* GeSi2O6 (C2), -1.5% biaxial strain in the (100) plane: PET-OMat-S (machine-learned potential) volume 13.3 Å³/atom
* ordered W0.5Mo0.5Te2 (P-6m2), P = 4 GPa: PBE theoretical smallest direct gap 0.848 eV
* ordered In0.5Ga0.5S, 2D sheet, +1.5% in-plane uniaxial strain perpendicular to the shortest lattice vector: MS2 (remark: doubtful) electron affinity 4.07 eV
* L12 Ni3Pt (Pm-3m): SevenNet-l3i5 (machine-learned potential) bulk modulus 212 GPa
* ZnGeO2 (P4mm), at 1 GPa: mBJ hole mass (harmonic mean over directions) 0.946 m_e
* SnPb4SSe4 (C2/m): PBEsol volume 27.4 Å³/atom
* Sn3SiGe2 (Imm2), +2% isotropic strain within the (001) plane: r2SCAN energy relative to the unstrained cell 6.489 meV/atom, mean in-plane stress, positive in tension 1.802 GPa
* ordered AlP0.5Sb0.5 (R3m), -0.8% isotropic strain within the (11-20) plane: PBEsol lattice constant a 4.086 Å, lattice constant c 20.08 Å, density 3.522 g/cm³, mean distance to the nearest neighbour 2.437 Å, shortest distance from Al to its first shell of neighbours 2.361 Å, longest distance from Al to its first shell of neighbours 2.642 Å
* Zn2GaAl3O8 (Cm), +0.75% isotropic strain within the (001) plane: PBE longest distance from Al to its first shell of neighbours 2.050 Å, strain normal to the (001) plane -0.809 %
* MgPb2S2Se (Immm), -3.6% isotropic strain within the (001) plane: SCAN theoretical smallest direct gap 1.056 eV
* Ge2SiN4 (Pm), +3% equibiaxial strain in (001), other strain components zero: PBEsol (remark: doubtful) hole mass (harmonic mean over directions) 1.338 m_e, energy relative to the unstrained cell 29.50 meV/atom
* BN (boron nitride), 2D sheet: WC electron affinity 1.21 eV
* PdLi3 (Pm-3m): WC density of states within about 0.2 eV of the Fermi level 0.325 states/eV per atom
* YMn3Nb3Ge6 (P6mm), +1.6% isotropic strain within the (0001) plane: vdW-DF-C09 density of states within about 0.4 eV of the Fermi level 0.513 states/eV per atom, spin polarisation near the Fermi level 7.38 %, largest spin moment on one atom 2.148 μB
* cubic barium stannate, under uniaxial strain of -1% in the [001] direction: PBEsol mean electron mass 0.16 m_e; vs lab value: BaSnO3 (Pm-3m): electron mass 0.4 m_e (film, 298 K, from thermopower versus carrier density, La-doped, thermopower modulation)
* hawleyite (cadmium sulfide): LDA volume 24.0 Å³/atom; vs lab value: volume 24.81 Å³/atom (diffraction)
* RuNi2Si6 (P-3m1): PET-OMat-S (machine-learned potential) volume 14.0 Å³/atom
* AuCuI2 (R3m): PET-OMat-S (machine-learned potential) shear modulus (Hill average) 10.04 GPa, Young's modulus (Hill average) 27.51 GPa, elastic constant C11 46.81 GPa, elastic constant C12 25.81 GPa, elastic constant C13 28.48 GPa, elastic constant C33 62.91 GPa
* Cr3Fe3Sn2 (P-6m2), under uniaxial strain of +1% in the [0001] direction: PBE density of states within about 0.2 eV of the Fermi level 0.690 states/eV per atom, spin polarisation near the Fermi level 21.01 %, largest spin moment on one atom 2.235 μB, energy relative to the unstrained cell 1.003 meV/atom, uniaxial stress, positive in tension 2.365 GPa
* Mg2ZnO3 (P-3m1): GW (G0W0@PBE) theoretical smallest direct gap 4.962 eV
* ordered Ga0.8Al0.2N (R-3m): BLYP volume 10.0 Å³/atom
* chalcopyrite cadmium tin arsenide (I-42d): revPBE bulk modulus 46 GPa
* Ag6GaSn (Pmm2): PBEsol density of states within about 0.2 eV of the Fermi level 0.268 states/eV per atom
* ordered Sn0.5Si0.5O2 (P-3m1): RPBE energy of formation -1.75 eV/atom